Computed values

When zinc-blende Sn₀.₅Ge₀.₅ is calculated with PET-MAD-S 1.6 (machine-learned potential), the V/N is 29.1 Å3/atom. When AgZn2GaO4 [P2/m] (at 6 GPa) is calculated with PBE+D3, the reciprocal of the direction-averaged inverse hole effective mass is 0.663 m0. When wurtzite AlSb [P63mc] (+1.5% biaxial strain in the (0001) plane) is calculated with GW (G0W0 from PBE), the theoretical bandgap energy is 1.44 eV. In the lab, unstrained AlSb (F-43m) shows a band gap of 1.58 eV (indirect). When Cr2SeTe [P-3m1] is calculated with PET-OMat-S (machine-learned potential), the bulk modulus K is 58 GPa. When TiVO₄ (titanium vanadium oxide) [Cmmm, orthorhombic] is calculated with DFT-LDA (remark: doubtful: it includes the strain energy of another functional's geometry), the ΔEf is -3.07 eV per atom. When ordered In₀.₅Ga₀.₅P [P4̄m2, tetragonal] (in the unit cell of InAlP₂) is calculated with MS2, the electron band mass is 0.11 m0. Measurements on In0.5Ga0.5P (alloy, F-43m) find an electron mass of 0.092 m_e (film, optically detected cyclotron resonance). When ordered Ge₀.₅Sn₀.₂₅Si₀.₂₅O₂ [Immm, orthorhombic] is calculated with MACE-MPA-0 (machine-learned potential), the min. optical phonon freq. at Γ (imag. as negative) is 102.6 cm⁻¹. We ran DFT (PBEsol) on an ultrathin sheet of Ga₃Se₂S and found that its theoretical bandgap energy is 2.06 eV. We ran DFT (PBE) on rutile-type IrO₂ (-1.5% equibiaxial strain in (001)) and found that its V/N is 10.7 Å3/atom. Experimentally, unstrained IrO2 (P42/mnm) has a volume of 10.68 Å³/atom (diffraction). When Zn₇S₂Se₅ [R3m, rhombohedral] is calculated with r2SCAN+D4, the theoretical minimum vertical band gap is 1.740 eV. When Be5Pt [F-43m] is calculated with DFT (PBE), the shear modulus (VRH average) is 161.3 GPa, the Hill-averaged Young's modulus is 367.2 GPa, the C11 is 397.4 GPa, the C12 is 54.95 GPa, the C44 is 155.0 GPa and the Poisson's ratio (Voigt–Reuss–Hill average) is 0.138. When NaCl-type AgF (+1.5% equibiaxial strain in (001)) is calculated with DFT (PBE), the calculated density is 6.611 g/cm3, the average distance from each atom to its closest neighbor is 2.456 Å, the shortest Ag nearest-neighbour distance is 2.456 Å, the maximum first-shell bond length around silver is 2.547 Å and the perpendicular strain ε⊥ along the (001) normal is -2.154 %. Experimentally, unstrained AgF (rock salt (B1), Fm-3m) has a density of 7.076 g/cm³. When ordered Si₀.₅Ge₀.₂₅Sn₀.₂₅ [R3m, rhombohedral] (-1.5% [112̄0] uniaxial strain) is calculated with DFT (PBE), the density of states within about 0.2 eV of the Fermi energy is 0.070 states/eV per atom, the strain energy is 1.810 meV/atom and the longitudinal stress in uniaxial tension (+) or compression (−) is -1.460 GPa. We ran PET-OMat-S (machine-learned potential) on Cs3NbAl2Si3 [P-62m] and found that its bulk modulus K is 30 GPa. When ordered MoS₁.₅Se₀.₅ [P3m1, trigonal] (+3.6% [11̄00] uniaxial strain) is calculated with GFN1-xTB (tight binding) (remark: doubtful: it relaxed to a cell whose proportions differ from the given one's by over 8%), the reciprocal of the direction-averaged inverse hole effective mass is 1.219 m0, the strain energy is 9.030 meV/atom and the longitudinal stress in uniaxial tension (+) or compression (−) is 4.204 GPa. When ordered ZnS₀.₅Te₀.₅ [P3m1, trigonal] is calculated with PBE+D3(BJ), the theoretical minimum vertical band gap is 0.238 eV.